Calculations on PaSbAs (P4/nmm) with r²SCAN yield a density of 9.52 g/cm³, a cohesive energy of 4.70 eV/atom and a states at Fermi level of 0.635 per eV per atom. With r2SCAN+rVV10, we obtain for Cs3LaSb2 (Ibam) a density of 4.16 g/cm³, an energy above competing phases of 84 meV/atom and a cohesive energy of 2.83 eV/atom. Calculations on RbAgSe (P6_3/mmc) with GGA-PBE yield a density of 4.86 g/cm³, an energy above competing phases of -37 meV/atom and a cohesive energy of 2.67 eV/atom. With r²SCAN, we obtain for LaAg2 (Imma) a density of 8.04 g/cm³, a cohesive energy of 3.52 eV/atom and a states at Fermi level of 0.79 per eV per atom. Calculations on Au4Al (F-43m) with r²SCAN yield a density of 15.74 g/cm³, an energy above competing phases of 83 meV/atom, a cohesive energy of 3.59 eV/atom and a states at Fermi level of 0.26 per eV per atom. Experimentally, Au4Al (cubic) has a density of 16.38 g/cm³ (X-ray density from lattice constant). Calculations on PbSnO3 (P6_322) with r²SCAN yield a density of 7.13 g/cm³, an energy above competing phases of 20 meV/atom and a cohesive energy of 4.54 eV/atom. Experiment gives PbSnO3 (phase not stated) a density of 8.1 g/cm³. Calculations on AuIn2 (P-3m1) with GGA-PBE yield a density of 8.55 g/cm³, an energy above competing phases of 83 meV/atom, a cohesive energy of 2.72 eV/atom and a states at Fermi level of 0.40 per eV per atom. In the lab, AuIn2 (Fm-3m) shows a density of 10.3 g/cm³. With r²SCAN, we obtain for RbCuCl3 (C2/c) a density of 3.27 g/cm³, an energy above competing phases of -6 meV/atom and a cohesive energy of 3.08 eV/atom. With r²SCAN, we obtain for Li10Hg2S7 (Fmm2) a density of 3.39 g/cm³, an energy above competing phases of 54 meV/atom and a cohesive energy of 3.16 eV/atom. Calculations on NH4GeBr3 (R3m) with r2SCAN+D4 yield a density of 3.08 g/cm³ and an energy above competing phases of 12 meV/atom. With r²SCAN, we obtain for Rh3Sn (I4/mmm) a density of 11.73 g/cm³, an energy above competing phases of 12 meV/atom, a cohesive energy of 5.16 eV/atom and a states at Fermi level of 0.89 per eV per atom. With r²SCAN, we obtain for Mg3Ti6C2N7 (I4_1/a) a density of 4.52 g/cm³, a cohesive energy of 5.97 eV/atom and a states at Fermi level of 0.139 per eV per atom. With r²SCAN, we obtain for ZnSO4 (P-42_1c) (spin-restricted) a density of 2.44 g/cm³ and a cohesive energy of 4.16 eV/atom. Measurements on ZnSO4 (Pnma) find a cohesive energy of 2389 kJ/mol (standard enthalpy of atomisation at 298 K). Measurements on ZnSO4 (orthorhombic, Pnma) find a density of 3.8 g/cm³ (298 K). With r²SCAN, we obtain for SrMn2H6 (I4_1md) a density of 3.71 g/cm³, an energy above competing phases of 28 meV/atom, a cohesive energy of 2.77 eV/atom and a states at Fermi level of 0.20 per eV per atom. Calculations on ThMg2 (P6/mmm) with r²SCAN yield a density of 5.81 g/cm³, an energy above competing phases of 21 meV/atom, a cohesive energy of 3.11 eV/atom and a states at Fermi level of 0.74 per eV per atom. Calculations on Mg2FeRuO6 (R3) with r2SCAN+U yield a density of 4.89 g/cm³ and an energy above competing phases of 4 meV/atom. With r²SCAN, we obtain for Mn2Co3NiGe2 (I-42d) a density of 8.66 g/cm³, an energy above competing phases of -19 meV/atom, a cohesive energy of 4.43 eV/atom and a states at Fermi level of 0.20 per eV per atom. Calculations on MgHfN2 (R-3m) with r2SCAN+rVV10 yield a density of 8.60 g/cm³ and a cohesive energy of 6.25 eV/atom. With r²SCAN, we obtain for Na2H(BH4) (Pc) a density of 1.07 g/cm³ and a cohesive energy of 2.83 eV/atom. Calculations on Ca2Pt2Hg (C2/c) with r²SCAN yield a density of 10.02 g/cm³, an energy above competing phases of 8 meV/atom, a cohesive energy of 4.07 eV/atom and a states at Fermi level of 0.37 per eV per atom. With r²SCAN, we obtain for Ta3Os3Be2Si (P-62m) a density of 15.51 g/cm³, an energy above competing phases of 122 meV/atom, a cohesive energy of 7.18 eV/atom and a states at Fermi level of 0.45 per eV per atom. With r²SCAN, we obtain for Gd8O5N4H2 (R3m) a density of 8.50 g/cm³, an energy above competing phases of 45 meV/atom and a cohesive energy of 6.14 eV/atom. With r²SCAN, we obtain for NbRe2B6 (Cmcm) a density of 10.33 g/cm³, an energy above competing phases of 143 meV/atom, a cohesive energy of 6.93 eV/atom and a states at Fermi level of 0.24 per eV per atom. Calculations on KTlBr2 (R-3m) with r2SCAN+rVV10 yield a density of 4.71 g/cm³, an energy above competing phases of 19 meV/atom and a cohesive energy of 3.01 eV/atom. Calculations on cubic perovskite LaAlO3 with r²SCAN yield a density of 6.54 g/cm³ and a cohesive energy of 6.82 eV/atom. When LaAlO3 (perovskite, R-3c) is measured, the density is 6.532 g/cm³ (from unit-cell volume). Calculations on NaLuSe2 (P-3m1) with r2SCAN+rVV10 yield a density of 6.04 g/cm³, an energy above competing phases of 34 meV/atom and a cohesive energy of 4.68 eV/atom. With r²SCAN, we obtain for Gd2S3-type Sc2O3 (Pnma) a density of 4.44 g/cm³, an energy above competing phases of 151 meV/atom and a cohesive energy of 7.02 eV/atom. When Sc2O3 (Ia-3) is measured, the density is 3.9 g/cm³ and the cohesive energy is 7.03 eV per atom (with the zero-point motion left in, extrapolated to 0 K, from enthalpies of formation and atomisation). Calculations on TaMo4Sb4 (I4/m) with r²SCAN yield a density of 9.70 g/cm³, an energy above competing phases of -6 meV/atom, a cohesive energy of 4.59 eV/atom and a states at Fermi level of 0.36 per eV per atom. Calculations on ZnCN2 (I-4m2) with r2SCAN+rVV10 yield a density of 3.42 g/cm³, an energy above competing phases of 5 meV/atom and a cohesive energy of 4.91 eV/atom. Calculations on AgMn(SO4)2 (P-1) with r2SCAN+U yield a density of 3.89 g/cm³. With GGA-PBE, we obtain for W2Ru5SnB2 (P4/mbm) a density of 12.70 g/cm³, an energy above competing phases of 46 meV/atom, a cohesive energy of 6.77 eV/atom and a states at Fermi level of 0.42 per eV per atom. With r2SCAN+rVV10, we obtain for ordered Hf0.5Ti0.5F3 (R-3) a density of 4.90 g/cm³ and a cohesive energy of 5.84 eV/atom.